First-principles data

We ran HSE06 on Cu4S3Zn (C2) and found that its computed minimum direct band gap is 1.69 eV.
When Ba2F7In (Pna2_1) is calculated with r2SCAN, the atomic volume is 16.1 Å^3/atom.
We ran r2SCAN+rVV10 on a (101)-oriented surface of At6CdFr2Sr (P2_1/c) and found that its surface energy per unit area is 0.20 J/m^2.
When La12Fe6Sn (Im-3) is calculated with PBEsol, the atomic volume is 26.1 Å^3/atom.
When CFeHoMnSi (C2/m) is calculated with r2SCAN (remark: 4f moments left out), the total magnetic moment per atom is 0.00 Bohr magnetons per atom.
When OSi2Ti5 (Pnma) is calculated with r2SCAN, the volumetric mass density is 4.62 g/cm^3, the energy relative to competing phases is 38 meV atom⁻¹, the E_coh per atom is 5.68 eV per atom and the density of states at the Fermi level is 0.42 per eV per atom.
We ran r2SCAN+rVV10 on Pt3RhO5 (P2/m) and found that its volumetric mass density is 12.03 g/cm^3, its energy relative to competing phases is 77 meV atom⁻¹, its E_coh per atom is 4.87 eV per atom and its density of states at the Fermi level is 0.32 per eV per atom.
When Cr2O4Sr (Pnma) is calculated with r2SCAN+U, the largest atomic magnetic moment is 2.46 Bohr magnetons, the volume magnetization μ_0M is 0.00 T and the energy of the lowest non-ferromagnetic order relative to the ferromagnetic state is -6 meV per magnetic atom.
We ran r2SCAN+U on a (021)-oriented surface of lithium iron(III) pyrophosphate (LiFeP2O7) (C2) (remark: may be polar) and found that its surface energy per unit area is 1.02 J/m^2.
When CuMn2O6W (P1) is calculated with r2SCAN+U+rVV10, the volumetric mass density is 6.73 g/cm^3.
When MoO7Si2 (P2_1) is calculated with r2SCAN+rVV10, the heat of formation is -2.65 eV per atom.
When BCr3Fe3Ge2 (P-62m) is calculated with r2SCAN, the atomic volume is 11.9 Å^3/atom.
We ran r2SCAN on AsMn2O3ScSr (I4mm) and found that its atomic volume is 15.1 Å^3/atom.
We ran r2SCAN on Fe4Sb12Tl (Im-3) and found that its bulk modulus B is 71 GPa.
When AlBaNaO6W (P4_2/mmc) is calculated with the RPA on the volume (on PBEsol's orbitals), the RPA equilibrium volume is 11.69 Å^3/atom.
We ran r2SCAN on a (100)-oriented surface of CrO6Y2Zr (P2_1/c) and found that its surface energy per unit area is 1.22 J/m^2.
When Ca11La3O14Sm2 (P4/mmm) is calculated with r2SCAN0, the heat of formation is -2.95 eV per atom.
We ran r2SCAN on BaCu3NbO5 (P222_1) and found that its total magnetic moment per atom is 0.00 Bohr magnetons per atom.
When lanthanum chromium oxide (LaCrO3) (R-3c) is calculated with r2SCAN+U, the heat of formation is -3.20 eV per atom. As measured, LaCrO3 (Pnma) has a formation enthalpy of -1536 kJ/mol (298.15 K, from solid-state cell emf measured at 875-1175 K).
We ran r2SCAN+rVV10 on InNbRuS5 (I-4) and found that its volumetric mass density is 4.85 g/cm^3, its energy relative to competing phases is 156 meV atom⁻¹ and its E_coh per atom is 4.74 eV per atom.
We ran r2SCAN on calcium fluoride (CaF2) (C2/m) and found that its atomic volume is 16.6 Å^3/atom. Experiment gives CaF2 (Fm-3m) a volume of 13.58 Å³/atom (diffraction).
When FeO2 (Pbcn) (double counting: fixed, bands: pbesol, kelvin: 600) is calculated with PBEsol+DMFT at 600 K with a fixed double counting, the magnetic-ion character at the poorer band edge in DMFT, set to 0 if gapless or if a wide band determines the gap is 0.00 % and the mean long-time local moment on iron in dynamical mean-field theory is 2.14 Bohr magnetons.
When CuInTe4Zr (Cm) is calculated with r2SCAN+rVV10, the total magnetic moment per atom is 0.00 Bohr magnetons per atom.
We ran r2SCAN+rVV10 on NbNi3Se5 (P-3) and found that its heat of formation is -0.55 eV per atom.
When Sc2Ir5GaB2 (P4/mbm) is calculated with r2SCAN, the shear modulus μ is 123 GPa and the Young's modulus is 316 GPa.
We ran r2SCAN on a (010)-oriented surface of diboron trisulfide (B2S3) (Cc) and found that its surface energy per unit area is 0.07 J/m^2.
We ran r2SCAN+rVV10 on AgGaSnO2 (Pca21) and found that its atomic volume is 14.6 Å^3/atom.
When NaSr6Ni3O12 (C2) is calculated with r2SCAN+U, the volumetric mass density is 5.34 g/cm^3.
When Cr2SiBi (P-1) is calculated with r2SCAN+rVV10, the volumetric mass density is 8.01 g/cm^3, the energy relative to competing phases is 97 meV atom⁻¹, the E_coh per atom is 3.78 eV per atom and the density of states at the Fermi level is 0.48 per eV per atom.
We ran r2SCAN on Na3Os2Sb5 (Pc) (no spin) and found that its heat of formation is -0.16 eV per atom.
We ran a learned potential, harmonic, on a structure that the potential relaxed and DFT didn't on BaF8O2V2 (P-1) and found that its wavenumber of the lowest-lying q = 0 optical phonon computed with an ML potential (negative for an unstable mode) is 17 cm^-1, its highest zone-centre mode wavenumber from an ML force field neglecting LO/TO splitting is 1089 cm^-1, its phonon ω_min over cell-doubling q (ML potential, < 0 if imaginary) is 7 cm^-1, its largest imaginary phonon frequency from a machine-learning potential (given as negative, 0 if none) is 0 cm^-1, its highest phonon frequency from a machine-learned interatomic potential is 1089 cm^-1 and its mean phonon frequency ⟨ω⟩ (MLIP) is 316 cm^-1.
When Mn13Pd7As (Imm2) is calculated with r2SCAN, the heat of formation is -0.36 eV per atom.